Calculated properties

Crystal & Symmetry & Case & Theory & Remark & Result & lab value \\
\hline
GeSe2 & I-42d, tetragonal & - & LAK & - & electron band mass 0.71 m₀ & - \\
Mo4NbW2 & C2/m, monoclinic & -1.6% uniaxial strain along [001] & DFT-r2SCAN & - & distance from molybdenum to the furthest atom in its first coordination sphere 2.810 Å; average strain perpendicular to the loading direction 0.511 % & - \\
Cs2H5In & P4/mmm, tetragonal & +1% uniaxial strain along [110] & mTASK & doubtful: the differences between the cells may be largely numerical noise or rounding & calculated smallest valence-to-conduction band gap at the same k-point 5.003 eV & - \\
As2Ba2Mg & Cmc2_1, orthorhombic & - & DFT (LDA) & - & calculated band gap Eg 0.72 eV & - \\
FePd6Pt2 & C2/m, monoclinic & - & DFT-r2SCAN & - & density 13.57 g cm⁻³; mean distance to the closest neighbouring atom 2.702 Å; lattice parameter along the a axis 8.691 Å; b 3.895 Å; lattice constant c 8.243 Å; β (conventional cell) 107.9 degrees & - \\
Ga6In2Y & P6/mmm, hexagonal & - & PET-OMat-S (machine-learned potential) & - & volume per atom 21.4 Å³ per atom & - \\
Li2ThAs2 & P-3m1 & - & LDA+SOC & - & volume per atom 21.2 Å³ per atom & - \\
InAu2Sb & P4/mmm & - & DFT-r2SCAN & - & K0 83 GPa & - \\
Cs3O2Rb & P-4m2, tetragonal & - & DFT (LDA) & - & formation energy per atom -1.07 eV atom⁻¹ & - \\
Ca4Ga3Rh & Pmm2, orthorhombic & - & r2SCAN-L & doubtful: it includes the strain energy of another functional's geometry & formation energy per atom -0.53 eV atom⁻¹ & - \\
CuFeSb & P4/nmm, tetragonal & - & DFT-PBEsol & - & elastic stiffness constant C13 75.05 GPa; elastic stiffness constant C33 205.4 GPa; elastic stiffness constant C44 46.85 GPa; largest atomic spin magnetic moment 2.256 μ_B; orbital contribution to the magnetic moment of the most magnetic element 0.080 μ_B; Poisson's ratio νH in the Hill approximation 0.313 & ordered moment = 1.5 μB (for Fe, neutron powder diffraction) \\
N4Nb3Ta & C2/m, monoclinic & - & DFT-PBEsol & - & volume per atom 10.4 Å³ per atom & - \\
BiInSe2 & R3m, rhombohedral & +1.5% uniaxial strain along [1-100] & rVV10 & doubtful: the gap is so narrow that the bands may be inverted & directional harmonic mean hole mass ⟨1/mh*⟩⁻¹ 0.121 m₀ & - \\
1T-PtSe2 & P-3m1 & +0.75% biaxial strain in the (0001) plane & rev-vdW-DF2 & without LO-TO splitting & highest optical phonon frequency at Γ 211 cm^-1 & - \\
Al2As3In2N & Pmm2, orthorhombic & -1% uniaxial strain along [001] & DFT-r2SCAN & - & distance from aluminum to the furthest atom in its first coordination sphere 1.901 Å; average strain perpendicular to the loading direction 0.355 % & - \\
YTaBi2O8 & Cmmm & - & DFT-HSE06 & - & density of electronic states g(E) within roughly 0.4 eV on either side of the Fermi level 0.132 states/eV per atom & - \\
IrV & Pm-3m, cubic & - & DFT-r2SCAN & - & volume per atom 14.2 Å³ per atom & IrV (P4/mmm): volume = 13.79 Å³/atom (diffraction) \\
Ag2HgSiS2Te2 & C2 & - & DFT-HSE06 & - & calculated smallest valence-to-conduction band gap at the same k-point 1.201 eV & - \\
AuO6SbSr2 & C2/m, monoclinic & - & DFT-PBEsol & - & lowest optical-branch frequency at the BZ center (negative for an imaginary mode) 96.63 cm^-1; mean clamped-ion dielectric constant 4.968; long-wavelength index of refraction (isotropic average) 2.229 & - \\
Al4PtSi & P4/mmm, tetragonal & - & DFT (LDA) & - & formation energy per atom -0.48 eV atom⁻¹ & - \\
BBaF5 & Pmn2_1, orthorhombic & +1.5% biaxial strain in the (001) plane & HSE03 & - & calculated band gap Eg 9.43 eV & - \\
VTaCoSi2 & I-4m2 & - & DFT-PBEsol & - & density of electronic states g(E) within roughly 0.2 eV on either side of the Fermi level 0.878 states/eV per atom; spin polarisation near the Fermi level -3.52 %; largest atomic spin magnetic moment 1.222 μ_B & - \\
Al2AsGa3P4 & R3m, rhombohedral & on the lattice of In3Al2P4As & DFT-PBEsol & - & electron band mass 0.06 m₀ & - \\
GaIrRuZn & F-43m, cubic & - & DFT-r2SCAN & - & density of electronic states g(E) within roughly 0.2 eV on either side of the Fermi level 0.883 states/eV per atom; mean Fermi velocity ⟨vF⟩ 4.587 10⁵ m/s & - \\